Computed values

GdO [F-43m] by r2SCAN (remark: not the ground state) → magnetization M 3.96 Bohr magnetons per atom
Heusler Co2FeGe [Fm-3m], (110) surface, 8.0 Å film by revPBE → magnetization M 1.29 Bohr magnetons per atom
SnCrO4 [Cmmm] by LDA → magnetization M 0.33 Bohr magnetons per atom
CoNi4Al5 [Cmmm] by BLYP → magnetization M 0.03 Bohr magnetons per atom
TiCrCl6 [R3], sheet, 1 layer by LDA → magnetization M 0.50 Bohr magnetons per atom
IrCo (001) surface [C2/m], 8.6 Å thick film by RPBE → magnetization M 0.97 Bohr magnetons per atom
Fe2AsCl [P4mm], isolated sheet, number of layers: 1 by LDA → magnetization M 1.20 Bohr magnetons per atom
tetragonal Fe2As [P4/nmm] by LDA → magnetization M 1.08 Bohr magnetons per atom
Ni3Fe (100) surface [I4/mmm], 5.3 Å thick film by PBE → magnetization M 1.26 Bohr magnetons per atom
FeSi, (10-10)-oriented slab, thickness ≈ 7 Å, Ge substituted for the outermost Si by LDA → magnetization M 0.38 Bohr magnetons per atom
Heusler Ni2MnSn [Fm-3m] by PBEsol → magnetization M 1.00 Bohr magnetons per atom; vs measured: saturation moment per atom 1.02 μB
fcc Co (111) surface, 18.3 Å thick film by PBEsol → magnetization M 1.69 Bohr magnetons per atom
Cr2SbTe [P-6m2], (11-20) surface, 6.0 Å film by LDA → magnetization M 1.66 Bohr magnetons per atom
CrTiHfN3 (010) surface [Imm2], 8.6 Å thick film by vdW-DF-cx → magnetization M 0.39 Bohr magnetons per atom
CoAgAl2 (110) surface [P4/mmm], 4.0 Å thick film by PBEsol → magnetization M 0.13 Bohr magnetons per atom
NiFe, (110) film, about 9 Å thick ({100} on the underlying cubic axes), with Mn for the outermost Fe by PBEsol → magnetization M 1.85 Bohr magnetons per atom
CoPt, (110)-oriented slab, thickness ≈ 11 Å, Pd substituted for the outermost Pt by WC → magnetization M 1.14 Bohr magnetons per atom
HfWV2O8 [Pmmm] by LDA → magnetization M 0.27 Bohr magnetons per atom
MgNi2O3 [P-3m1] by PBEsol (remark: doubtful) → magnetization M 0.13 Bohr magnetons per atom
MnZnF2Cl2 (100) surface [Cmmm], 13.6 Å thick film by PBEsol+U → magnetization M 0.83 Bohr magnetons per atom
CoFe (11-20) surface [P-6m2], 3.7 Å thick film by PBE (remark: not the ground state) → magnetization M 2.33 Bohr magnetons per atom
TiFeS2 [P-3m1] by vdW-DF2 (remark: doubtful) → magnetization M 0.54 Bohr magnetons per atom
CrBr3 [R-3], sheet, 2 layers by SCAN → magnetization M 0.75 Bohr magnetons per atom
β-FeB [Pnma], (001) surface, 9.9 Å film by PBEsol → magnetization M 0.77 Bohr magnetons per atom
W2CrN3 [P1] by r2SCAN → magnetization M 0.42 Bohr magnetons per atom
CrSiTe3 [R-3], isolated sheet, 2 layers thick by HSE06 → magnetization M 0.60 Bohr magnetons per atom
D022 VPt3 [I4/mmm] by PBEsol → magnetization M 0.12 Bohr magnetons per atom; vs measured: saturation moment per atom 0.025 μB (4.2 K, high-field magnetization to 150 kOe)
Mn3VIn2B4 [Cm] by PBEsol → magnetization M 0.17 Bohr magnetons per atom
manganosite (MnO), (110) surface, 9.4 Å thick film by LDA (remark: not the ground state) → magnetization M 2.21 Bohr magnetons per atom
MnFePdNi2Pt3 [Amm2] by PBEsol → magnetization M 1.20 Bohr magnetons per atom
O'3-NaNiO2 by LDA+U → magnetization M 0.25 Bohr magnetons per atom
La2NiS4 (100) surface [I4/mmm], 11.7 Å thick film by PBE → magnetization M 0.12 Bohr magnetons per atom